DFT results

When CaPS3 (space group R-3) is calculated with HSE06+D3, the mean atomic volume is 24.3 A^3/atom.

When CoCu7 (space group Fmmm) is calculated with BEEF-vdW, the mean atomic volume is 12.1 A^3/atom.

When RbPtH2 (space group Cmcm) is calculated with PET-MAD-S 1.6 (machine-learned potential), the mean atomic volume is 20.5 A^3/atom.

When TiSi2C3 (space group P3m1) (10 GPa) is calculated with PBEsol, the mean atomic volume is 10.7 A^3/atom.

When gamma-Ni2SiO4 (biaxially strained by +3% in the (111) plane) is calculated with PBEsol, the mean atomic volume is 9.5 A^3/atom. Experimentally, unstrained Ni2SiO4 (Fd-3m) has a volume of 9.30 Å³/atom (293 K, diffraction).

We ran SG4 on Ba2Ag2Cd2S5 (space group C2/m) and found that its mean atomic volume is 23.2 A^3/atom.

We ran r2SCAN+SOC on ZnIn4P4S (space group R3m) and found that its mean atomic volume is 24.7 A^3/atom.

We ran r2SCAN on Al4NPAs2 (space group I-4) and found that its mean atomic volume is 18.3 A^3/atom.